DFT results

| Compound | Symmetry | System | lab value | Method | Remark | Result |
|---|---|---|---|---|---|---|
| TeAsCl | #12 | - | - | HSE06+D3 | - | calculated Eg (direct) 1.572 eV; harmonic mean of the directional hole effective masses 0.526 m₀ |
| In2Ga3As5 | #44 | +1% (001) biaxial strain | Ga0.6In0.4As (alloy, F-43m): band gap 0.9 eV (polycrystal, direct, n-type, extrapolated to 0 K, optical absorption) | GW (G₀W₀@HSE06) | - | calculated Eg (direct) 0.909 eV |
| Ga3AlPAs3 | #25 | -1.5% [100] uniaxial strain | - | SCAN | - | calculated Eg (direct) 1.324 eV |
| ZrTiS4 | #10 | - | - | r2SCAN+D3(BJ) | - | calculated Eg (direct) 0.716 eV |
| Sn4SO7 | R3 | - | - | DFT (LDA) | doubtful: the gap is so narrow that the bands may be crossed or inverted | calculated Eg (direct) 0.395 eV |
| InGaWO6 | #163 | -1.5% [0001] uniaxial strain | - | B3PW91 | - | calculated Eg (direct) 4.578 eV |
| CaGe4O9 | #5 | (010)-plane biaxial strain: +1%, cell clamped out of plane | - | GW (G₀W₀@r2SCAN) | - | calculated Eg (direct) 5.630 eV |
| Ruddlesden-Popper Sr2TiO4 | - | - | - | DFT-PBEsol | - | calculated Eg (direct) 2.125 eV |
| Al4GaNP4 | #44 | - | - | HSE06@PBE | - | calculated Eg (direct) 1.439 eV |
| Pb2Hg2S3Te | R3m | - | - | vdW-DF | - | calculated Eg (direct) 0.531 eV |
| ilmenite-type MgGeO3 | R-3 | - | MgGeO3 (Pbca): optical gap 5.68 eV (polycrystal, 295 K, diffuse reflectance) | HSE06@PBE | - | calculated Eg (direct) 6.046 eV |
| Ag2SrCaMg2Si2N6 | #5 | - | - | DFT-r2SCAN | - | calculated Eg (direct) 1.915 eV |
| PbCd2S3 | #156 | keeping the PbCd2Se3 lattice | - | PBEsol0 | - | calculated Eg (direct) 2.460 eV |
| SrCa4MgSe6 | C2/m | - | - | DFT-PBEsol | - | calculated Eg (direct) 2.619 eV |
| CaZrSeO6 | P312 | +1.6% biaxial strain in the (11-20) plane | - | DFT-HSE06 | - | calculated Eg (direct) 4.049 eV; elastic strain energy 3.381 meV per atom; average in-plane normal stress (+ tensile, − compressive) 2.533 GPa |
| Cd5Se4Te | #160 | - | CdSe0.8Te0.2 (alloy, P63mc): band gap 1.56 eV (film, optical absorption) | DFT-HSE06 | - | calculated Eg (direct) 0.908 eV |